According to HSE06@PBE, a (11-20) slab of rhombohedral KYF4 [R-3m] (7.9-Å-thick slab) has a theoretical direct band gap of 8.500 eV.

At the DFT (PBEsol) level, monoclinic MgZn3O4 [Cm] shows a theoretical direct band gap of 1.268 eV. As measured, Mg0.25Zn0.75O (alloy, wurtzite, P63mc) has a band gap of 3.8 eV (film, 300 K, optical absorption).

According to HSE06@PBE, a (010) slab of orthorhombic AlGa2As3 [Cmc21] (3.5-Å-thick slab) has a theoretical direct band gap of 2.890 eV.

According to DFT (PBE), the (10-10) surface of wurtzite AlAs [P63mc] (10.4 Å film) has a theoretical direct band gap of 1.733 eV. Experimentally, bulk AlAs (F-43m) has a smallest direct gap of 3.01 eV (300 K).

According to HSE06@PBE, the (0001) surface of α-quartz GeO2 [P3221] (7.7 Å film) has a theoretical direct band gap of 4.270 eV. Experimentally, bulk GeO2 (hexagonal, quartz type, P3121) has a band gap of 6.6 eV.

According to DFT (LDA), a (111) slab of cubic Ag2O [Pn-3m] (5.4-Å-thick slab) has a theoretical direct band gap of 0.697 eV. In the lab, bulk Ag2O (Pn-3m) shows a band gap of 1.2 eV (approximate value).

According to hybrid DFT (HSE06), a (110) slab of tetragonal ZnSnSb2 [I-42d] (4.4-Å-thick slab) has a theoretical direct band gap of 1.354 eV. Measurements on bulk ZnSnSb2 (I-42d) find a band gap of 0.4 eV.

According to PBE0@PBE, a (110) slab of B2 KCl [Pm-3m] (10.6-Å-thick slab) has a theoretical direct band gap of 6.246 eV. In the lab, bulk KCl (Fm-3m) shows a band gap of 8.7 eV.

At the DFT (PBEsol) level, a (11-20) slab of rhombohedral InGaS3 [R3c] (12.7-Å-thick slab) (remark: doubtful: the cells may differ in a second way, such as a distortion that only some of them made, so their differences needn't come from the stated change) shows a theoretical direct band gap of 1.422 eV. Measurements on bulk InGaS3 (P61) find a band gap of 2.73 eV (imaging spectroscopic ellipsometry).

At the hybrid DFT (HSE06) level, Sn2GeSi [R3m] shows a theoretical direct band gap of 0.219 eV.

At the PBE+D4 level, a (100) film of Al3N2As (about 10 Å thick (on the ordered crystal's own axes), with P for the outermost As) shows a theoretical direct band gap of 1.330 eV.

At the DFT (LDA) level, a (11-20) slab of trigonal Ge3SSeTe [P3m1] (7.9-Å-thick slab) (remark: doubtful: the cells may differ in a second way, such as a distortion that only some of them made, so their differences needn't come from the stated change) shows a theoretical direct band gap of 0.823 eV.

According to B3LYP, a (010) slab of orthorhombic BaZnF4 [Cmc21] (21.8-Å-thick slab) has a theoretical direct band gap of 7.263 eV.

At the hybrid DFT (HSE06) level, the (11-20) surface of Pb2SeTe [R-3m] (9.0 Å film) shows a theoretical direct band gap of 1.585 eV. Measurements on bulk PbSe0.5Te0.5 (alloy, Fm-3m) find a band gap of 0.3 eV (300 K, optical gap).

At the r2SCAN+D4 level, a 2D slab of rhombohedral InGaSe2 [R3m] (number of layers: 1) shows a theoretical direct band gap of 2.142 eV.

According to PBE+D3(BJ), a (11-20) slab of trigonal Al3P2As [P3m1] (5.9-Å-thick slab) has a theoretical direct band gap of 0.391 eV.

According to PBE+D3(BJ), epsilon-GaSe has a theoretical direct band gap of 0.787 eV. When it is measured, the smallest direct gap is 2.13 eV (10 K, quoted from Cingolani 1988).

At the HSE06@PBE level, a sheet of GaS [R3m] (2 layers) shows a theoretical direct band gap of 3.109 eV. As measured, bulk GaS (hexagonal layered, P63/mmc) has a smallest direct gap of 3.1 eV.

According to HSE06@PBE, a (11-20) slab of trigonal InAlAsP [P3m1] (4.1-Å-thick slab) has a theoretical direct band gap of 2.864 eV.

According to DFT (PBE), the (11-20) surface of In2NP [P3m1] (9.7 Å film) has a theoretical direct band gap of 0.421 eV.

At the LDA (VWN) level, SnBiSbSe4 [R3m] (remark: doubtful: the gap is so narrow that the bands may be crossed or inverted) shows a theoretical direct band gap of 0.094 eV.

According to DFT (PBE), a (11-20) slab of rhombohedral GaAlAsBi [R3m] (10.8-Å-thick slab) has a theoretical direct band gap of 0.255 eV.

According to hybrid DFT (HSE06), a sheet of BiSbSe3 [R3m] (2 layers) has a theoretical direct band gap of 0.742 eV.

According to HSE06+D3(BJ), a (100) slab of tetragonal BiVO4 [P4/nbm] (11.2-Å-thick slab) has a theoretical direct band gap of 2.801 eV.